Computed values

Calculations on AgAlI₃Br [Pnma] with HSE06 yield a calculated bandgap energy of 3.8 eV. With r2SCAN, we obtain for the (010) surface of Tm2Ni3Si5 [Ibam] (no spin) a work function φ of 4.4 eV. Calculations on In₂TeSe₂ [R3̄m] with HSE06+D3 yield a magnetic moment per atom of 0.0 Bohr magnetons per atom. Calculations on Fe (iron) [Im3̄m] (NM calculation) with r2SCAN yield a ΔHf of 1.1 eV atom⁻¹. With HSE06, we obtain for KLiSn₂O₂F₆ [Pnma] a magnetic moment per atom of 0.0 Bohr magnetons per atom. With r²SCAN+rVV10, we obtain for Cs2TeSe4 [C2/m] a modulus of rigidity (G) of 10 GPa and a Young's modulus of elasticity of 25 GPa. Calculations on HfAs₂ (hafnium diarsenide) [Pnma] with r2SCAN yield a bulk modulus K of 121 GPa. Calculations on Sr₁₅Co₂Sc₂Ti₆O₃₅ [P1̄] with HSE06 yield a calculated bandgap energy of 1.2 eV. Calculations on Ca₇Pb₂Ge₇F₄₈ [R3] with a fit to the RPA's screening (on r²SCAN's bands) yield a screening parameter of 1.38 Å⁻¹. With the study of adsorption in HSE06 (starting from r²SCAN's structures), we obtain for the (010) facet of CaNdAlO₄ [Cmcm] a DFT-HSE06 adsorption energy of atomic oxygen of 2.50 eV, an E_ads of H₂O (HSE06) of -0.90 eV and a HSE06 adsorption energy of O relative to that of H₂O of 3.40 eV. With DD-RSH-CAM, we obtain for CO₂ (carbon dioxide) [R3̄c] a calculated Eg^dir − Eg (DD-RSH-CAM) of 0.11 eV. Calculations on CuAlS₂ (copper aluminum disulfide) [P4̄m2] with r²SCAN+rVV10 yield a cell volume per atom of 18 Å^3/atom. Experiment gives CuAlS2 (I-42d) a volume of 18.57 Å³/atom (diffraction). Calculations on CdZn4Te4S [Imm2] with HSE06 yield a calculated smallest direct gap of 2.02 eV and a calculated Eg^SOC of 1.79 eV. With r2SCAN, we obtain for Mg2Cu3Ge [P63/mmc] a density ρ of 5.96 g/cm3, an energy above the lowest-energy combination of other phases of -36 meV/atom, a cohesive energy per atom of 3.38 eV atom⁻¹ and a total DOS at the Fermi energy of 0.21 per eV per atom. With r2SCAN, we obtain for the (230) facet of AgZn₂AlTe₄ [Pmn2₁] a surface energy of 0.3 J/m^2. With r2SCAN, we obtain for AlPO₄ (aluminium phosphate) [P6] a calculated bandgap energy of 6.5 eV. Experiment gives AlPO4 (phase not stated) an optical gap of 8.1 eV. With r2SCAN, we obtain for LaY₃N₄ [P4/nmm] a bulk modulus K of 130 GPa. With r2SCAN, we obtain for Ba₆SrO₇ [R3̄] a modulus of rigidity (G) of 39 GPa and a Young's modulus of elasticity of 100 GPa. Calculations on Na₆O(SO₄)₂ [Fm3̄m] with r²SCAN+rVV10 yield a ΔHf of -1.9 eV atom⁻¹. Calculations on Zn₂In₂GaAs₃Te₂ [C2] with r²SCAN+rVV10 yield a cell volume per atom of 27 Å^3/atom. Calculations on a Cu interstitial defect (Cuᵢ) in Na₂ZnTiS₄ [I4̄] with r2SCAN yield a relaxation volume Ω_rel of an interstitial copper atom of -20.1 Å^3 and a change in total cell magnetisation on addition of one copper atom of 1 Bohr magnetons. Calculations on AgCd₂AlO₄ [I4̄2m] with r2SCAN yield a ΔHf of -1.6 eV atom⁻¹. Calculations on K₂MgSiO₄ [Pca2₁] (ion: Mn2+) with r²SCAN+U, scaled to measurement yield a r²SCAN+U emission energy Eem of Mn²⁺ of 2.28 eV. With r²SCAN+rVV10, we obtain for Sr₃Bi₈CdO₂₄ [P3̄1m] a magnetic moment per atom of 0.0 Bohr magnetons per atom.